Simulation summary

Task: estimate the MACE-MPA-0 (machine-learned potential) result for CrZrHfN3 (P3m1).
Answer: lowest ω_opt(Γ) (< 0 if imaginary) 90.89 cm⁻¹

Q: What does vdW-DF2 give for O3-CoNaO2 (uniaxially strained by +2.4% along [1-100])?
A: The strain energy per atom is 4.543 meV per atom and the tension-positive uniaxial stress is 5.857 GPa.

Q: What does r2SCAN give for spinel Al2CdSe4?
A: The ν (Hill average) is 0.322, the longitudinal wave velocity of the polycrystalline aggregate is 4.703 km s⁻¹, the aggregate shear-wave velocity V_S is 2.408 km s⁻¹ and the elastic-constant Debye temperature T_D is 282.9 K.

Q: What does r2SCAN give for In4Au (Ccce) (remark: doubtful)?
A: The atomic volume is 24.9 Å^3/atom.

Q: What does vdW-DF-C09 give for BiPd (P6_3/mmc)?
A: The atomic volume is 22.6 Å^3/atom.
As measured, it has a volume of 22.04 Å³/atom (diffraction).

Task: estimate the PBEsol+D3 result for Sn2S3Se (P3m1) (at a pressure of 1 GPa).
Answer: calculated band gap E_g 0.50 eV

Q: What does PET-OMat-S (machine-learned potential) give for Pb4SSeTe2 (P2/m)?
A: The enthalpy of formation is -0.47 eV/atom.

Task: estimate the PBE result for AuAg3 (Cmmm) (-1.5% uniaxial strain along [001]).
Answer: mean density of states in a window of roughly ±0.2 eV centred on E_F 0.261 states/eV per atom, strain energy per atom 1.627 meV per atom and tension-positive uniaxial stress -1.863 GPa

Task: estimate the SevenNet-l3i5 (machine-learned potential) result for ZrHf (P-6m2) (biaxially strained by -1% in the (0001) plane).
Answer: strain energy per atom 1.369 meV per atom and mean in-plane normal stress in the tension-positive convention -0.913 GPa

Q: What does PBE give for Ge7Si3 (R3m) (biaxially strained by -0.5% in the (11-20) plane)?
A: The c-axis length is 48.73 Å, the crystallographic density D_x is 4.378 g/cc, the mean nearest-neighbour (NN) spacing is 2.422 Å, the shortest center-to-vertex distance in the Ge coordination polyhedron is 2.418 Å, the longest Ge bond length in the first coordination shell is 2.482 Å and the strain perpendicular to the (11-20) plane is 0.211 %.

Q: What does PBEsol give for CrB-type CaSi (uniaxially strained by -2% along [010])?
A: The atomic volume is 22.8 Å^3/atom.
Experimentally, unstrained CaSi (Cmcm) has a volume of 24.22 Å³/atom (diffraction).

Q: What does r2SCAN+rVV10 give for Pd3Li2TeO8 (R-3m)?
A: The enthalpy of formation is -1.01 eV/atom.

Task: estimate the PBEsol result for PbSiF6 (R-3) (biaxially strained by +1% in the (10-10) plane).
Answer: calculated smallest direct gap 5.713 eV

Task: estimate the PET-OMat-S (machine-learned potential) result for SnVO4 (Cmmm) (under +3.6% shear between [100] and [001]).
Answer: strain energy per atom 5.472 meV per atom and σ_shear 4.303 GPa

Task: estimate the PBEsol result for RbN2 (I4/mmm) (+1.5% biaxial strain in the (100) plane).
Answer: mean density of states in a window of roughly ±0.2 eV centred on E_F 0.655 states/eV per atom, mean Fermi speed 3.317 10⁵ m/s, strain energy per atom 1.098 meV per atom and mean in-plane normal stress in the tension-positive convention 0.618 GPa

Task: estimate the SevenNet-l3i5 (machine-learned potential) result for GaCuSe2 (P3m1).
Answer: atomic volume 22.9 Å^3/atom
When GaCuSe2 (I-42d) is measured, the volume is 21.76 Å³/atom (293 K, diffraction).